Calculated properties

Formula	Space group	Case	Functional	Remark	Result	lab value
Zn12Sn5Si7N24	P1, No. 1	(2-10) surface plane	r2SCAN+rVV10	may be polar	γ_surf 2.02 J/m^2	-
CaAl2P2	P63/mmc	-	r2SCAN+rVV10	-	cell volume per atom 21.2 Å3/atom	-
ZrVSi	P4/nmm, No. 129	-	r2SCAN	-	cell volume per atom 16.3 Å3/atom	volume = 16.41 Å³/atom (diffraction)
PtThTe	P4/nmm, No. 129	-	r2SCAN+rVV10	-	compression modulus 87 GPa	-
W12O35S	P4mm	-	HSE06	-	enthalpy of formation -2.04 eV atom⁻¹	-
CsRh4GeSiAs	P4/mmm	-	r2SCAN	-	ρ 7.26 g/cc; formation energy ΔEcp relative to the most competing phases 32 meV per atom; cohesive energy 4.87 eV atom⁻¹; total density of states (TDOS) at EF 0.35 per eV per atom	-
Ca5Cu2Ga2As4S2	R3m, No. 160	-	r2SCAN	-	ion-clamped dielectric constant (r²SCAN) 10.04	-
SnTaS2	R-3m, No. 166	-	r2SCAN+rVV10	-	modulus of rigidity 31 GPa; E-modulus 79 GPa	-
Ba3In2Te4	P-3m1, No. 164	-	r2SCAN+rVV10	-	theoretical Eg 1.00 eV	-
W2RuN	P6_3/mmc, No. 194	(10-11) surface plane	r2SCAN	-	γ_surf 2.46 J/m^2	-
Ti3Si2	P4/mbm	(211) surface	r2SCAN	-	γ_surf 2.12 J/m^2	-
Ba2(AsO4)Cl	Pbcm, No. 57	-	r2SCAN	-	theoretical Eg 5.04 eV	-
Al2V3O8	P4_32_12, No. 96	(210) surface plane	r2SCAN	-	γ_surf 1.38 J/m^2	-
Mg2Ti9N10	P-3m1, No. 164	-	r2SCAN	-	cell volume per atom 10.1 Å3/atom	-
pyrochlore yttrium dititanate	Fd-3m, No. 227	-	r2SCAN	-	weighted surface energy γ̄ (Wulff shape) 1.11 J/m^2; flatness of the equilibrium crystal habit 1; elongation of the Wulff shape 1; particle sphericity from the Wulff construction 0.91; E_f of a 5 nm nanoparticle -3.539 eV atom⁻¹	-
MnInN2	I-42d, No. 122	-	r2SCAN	-	ρ 6.01 g/cc; formation energy ΔEcp relative to the most competing phases 188 meV per atom; cohesive energy 3.95 eV atom⁻¹; total density of states (TDOS) at EF 0.25 per eV per atom	-